First-principles data

Compound; Symmetry; Case; Theory; Remark; Result; measured
columbite-type SnO2; -; -; HSE06; -; calculated bandgap 2.5 eV; SnO2 (Pbcn): band gap = 3.74 eV (film, optical transmission)
CsHgSb; P63/mmc; -; r2SCAN; -; calculated electronic gap between occupied and empty levels 0.000 eV; -
SrAl4; I4/mmm; Zr_Sr, 1 in every 5 substituted; SCAN; -; electronic density of states near the Fermi level (within about 0.4 eV) 0.402 states/eV per atom; -
Ca2ZnSn; Amm2; -; PBE; -; E_f -0.5 eV/atom; -
(100)-oriented monoclinic AlNbO4 surface; -; 5.8 Å thick layer; r2SCAN; doubtful: it includes the strain energy of another functional's geometry; surface formation energy 0.7 J/m²; -
ordered W0.4Mo0.6C; P-6m2; Va_C^× (site 1 of 3), 40-atom host supercell; PBE; -; electronic density of states near the Fermi level (within about 0.4 eV) 0.261 states/eV per atom; -
(001)-oriented MnFe6 surface; C2/m; 16.9 Å thick layer; MEAM (force field); -; surface formation energy 2.3 J/m²; -
Li5Sn2; R-3m; Va_Sn^×, Sn-rich limit, 28-atom supercell; RPBE; doubtful: it includes the strain energy of another functional's geometry; E_form 1.5 eV; -
ordered Sn0.5Ge0.5O2; -; (001)-cut slab, ~8 Å slab cut parallel to {101} of the tetragonal parent structure, with S occupying the outermost O sites; PBE; -; ionization potential 6.2 eV; -
Cd3ZnSeTe3; R3m; Ga_Cd (site 3 of 3), 1 in every 12 substituted; PBE; -; energy of substitution 0.8 eV; -
(101)-oriented L10 CoPt surface; P4/mmm; 13.1 Å thick layer; WC; -; "electronic density of states near the Fermi level (within about 0.2 eV) 1.216 states/eV per atom; spin polarisation near the Fermi level -67.66 %; largest on-site spin moment 1.950 Bohr magnetons"; -
(11-20)-oriented ordered GeS0.5Te0.5 surface; R3m; 6.0 Å thick layer; PBEsol; -; ionization potential 4.8 eV; -